Computed values

Q: What does PBE+D3(BJ) give for MoPtS4 (P-6m2, no. 187)?
A: The volume per atom is 17.9 Å^3/atom.

Q: What does r2SCAN give for rock-salt ZrN (Fm-3m) (+4.5% biaxial strain in the (110) plane) (remark: without LO-TO splitting)?
A: The highest-frequency Γ mode without LO–TO splitting is 466 cm^-1.

Q: What does revPBE give for LaPdIn2 (Cmmm) (on the lattice of LaNiIn2)?
A: The electronic density of states near the Fermi level (within about 0.2 eV) is 0.674 states/eV per atom.

Task: estimate the PBEsol result for Pd (Fm-3m).
Answer: volume per atom 14.6 Å^3/atom
Experimentally, it has a volume of 14.71 Å³/atom (diffraction).

Task: estimate the LDA result for alpha-PbO (P4/nmm).
Answer: softest optical mode frequency at q = 0 (negative if unstable) 87.09 cm^-1

Q: What does LDA give for cubic lanthanum manganite?
A: The total magnetic moment per atom is 0.69 μB per atom.

Task: estimate the PBEsol result for perovskite KMgF3 (Pm-3m) (+3% uniaxial strain along [110]) (remark: without LO-TO splitting).
Answer: highest-frequency Γ mode without LO–TO splitting 488 cm^-1
Experiment gives KMgF3 (Pm-3m) a highest zone-centre phonon of 457 cm⁻¹ (at room temperature, by far-infrared reflectivity, on a single crystal).

Q: What does PET-OMat-S (machine-learned potential) give for ordered Zr0.5Ti0.5Si (Pmn21, no. 31) (under biaxial strain of +1% in the (010) plane)?
A: The volume per atom is 16.6 Å^3/atom.

Task: estimate the r2SCAN result for Pb2FeNbO6 (P4/mmm, no. 123) ((001) biaxial strain, ε∥ = +1.6%, ε⊥ = 0).
Answer: average nearest-neighbour interatomic distance 2.140 Å, shortest Fe–neighbor distance in the first coordination shell 2.025 Å and longest Fe bond length in the first coordination shell 2.070 Å

Q: What does PBEsol give for ScV2N2Br (P-6m2, no. 187) (under uniaxial strain of +4.5% in the [1-100] direction, other dimensions fixed)?
A: The calculated energy gap is 0.00 eV.

Task: estimate the LDA result for Mg4SSeTe2 (Pmm2).
Answer: calculated energy gap 1.68 eV

Q: What does PBE+D3(BJ) give for BiS2 (bismuth disulfide) (C2/m, no. 12) (under biaxial strain of +2% in the (001) plane)?
A: The calculated lowest direct band-gap energy E_dir is 1.218 eV.

Q: What does PBEsol give for BaSrNBr (R3m) (-1.2% uniaxial strain along [0001])?
A: The volume per atom is 26.0 Å^3/atom.

Q: What does PBEsol give for W5Ge3 (P63/mcm, no. 193) (under biaxial strain of -0.5% in the (10-10) plane)?
A: The c is 5.118 Å, the ρ_calc is 15.71 g cm⁻³, the average nearest-neighbour interatomic distance is 2.544 Å, the shortest W–neighbor distance in the first coordination shell is 2.536 Å, the longest W bond length in the first coordination shell is 3.217 Å and the lattice strain perpendicular to the (10-10) planes is 0.488 %.

Task: estimate the PBEsol result for CoNiCu2 (P3m1, no. 156) (under biaxial strain of -1.6% in the (0001) plane).
Answer: calculated energy gap 0.00 eV

Task: estimate the r2SCAN+D3(BJ) result for K2CdH2Br2 (P4/mmm, no. 123).
Answer: calculated lowest direct band-gap energy E_dir 3.361 eV

Q: What does PBEsol give for HfZrGe2O8 (I-4) (remark: doubtful)?
A: The orientationally averaged effective hole mass (harmonic average) is 1.428 m0.

Q: What does PBEsol give for InGaAl2O6 (R3, no. 146)?
A: The calculated lowest direct band-gap energy E_dir is 3.288 eV.

Task: estimate the LDA result for CuAu-type In0.5Ga0.5As.
Answer: volume per atom 24.9 Å^3/atom

Q: What does PBE give for Sc5AlN6 (C2/m, no. 12) (under biaxial strain of -1% in the (001) plane)?
A: The longest N bond length in the first coordination shell is 2.296 Å and the lattice strain perpendicular to the (001) planes is 0.449 %.

Q: What does PBE give for Co4VZrSi4 (C2/m)?
A: The total magnetic moment per atom is 0.09 μB per atom.

Q: What does GFN1-xTB (tight binding) give for Al4P2AsSb (Amm2, no. 38)?
A: The volume per atom is 22.2 Å^3/atom.

Q: What does PBE give for Nb3CN2 (Pmmn, no. 59) (under biaxial strain of -2% in the (001) plane)?
A: The electronic density of states near the Fermi level (within about 0.4 eV) is 0.449 states/eV per atom, the energy difference ΔE with respect to the unstrained lattice is 15.22 meV atom⁻¹ and the average in-plane stress (tensile positive) is -11.30 GPa.

Task: estimate the PBEsol result for rock-salt silicon carbide (under biaxial strain of +2% in the (001) plane) (remark: without LO-TO splitting).
Answer: highest-frequency Γ mode without LO–TO splitting 523 cm^-1
In the lab, unstrained SiC (3-layer polytype, F-43m) shows a highest zone-centre phonon of 795 cm⁻¹ (Raman).

Q: What does PET-OMat-S (machine-learned potential) give for In6AlN2As5 (Cm, no. 8)?
A: The softest optical mode frequency at q = 0 (negative if unstable) is 40.16 cm^-1.

Task: estimate the SevenNet-0 (machine-learned potential) result for K3Bi2 (C2/c, no. 15).
Answer: volume per atom 42.0 Å^3/atom

Q: What does SevenNet-0 (machine-learned potential) give for TiW (Pm-3m, no. 221) (-2.4% uniaxial deformation along [111]) (remark: without LO-TO splitting)?
A: The highest-frequency Γ mode without LO–TO splitting is 183 cm^-1.

Q: What does SevenNet-0 (machine-learned potential) give for fluorite-type PtGa2 (under biaxial strain of -0.8% in the (001) plane)?
A: The energy difference ΔE with respect to the unstrained lattice is -0.264 meV atom⁻¹ and the average in-plane stress (tensile positive) is 0.197 GPa.

Q: What does r2SCAN give for BaSnO3 (barium stannate) (I4/m, no. 87) (in the unit cell of BaTiO3)?
A: The calculated lowest direct band-gap energy E_dir is 2.579 eV.
As measured, unstrained BaSnO3 (cubic perovskite, Pm-3m) has a smallest direct gap of 3.57 eV (single crystal, 300 K, STEM-EELS).

Q: What does revPBE give for FeCl2 (ferrous chloride) (C2/m, no. 12) (remark: not the ground state)?
A: The total magnetic moment per atom is 0.00 μB per atom.
Experimentally, FeCl2 (R-3m) has a saturation moment per atom of 1.467 μB (single crystal, in a saturating field, 4.2 K, saturation magnetisation above the metamagnetic transition).

Q: What does r2SCAN+D4 give for Cd2InAlO5 (P63/mmc, no. 194)?
A: The volume per atom is 13.0 Å^3/atom.

Task: estimate the PBEsol result for L12 PtNi3.
Answer: ρ_calc 13.20 g cm⁻³, average nearest-neighbour interatomic distance 2.546 Å, lattice parameter a 3.601 Å and average nearest-neighbor distance at the 12-coordinate Ni site 2.546 Å
In the lab, it shows a = 3.67 Å (cP4).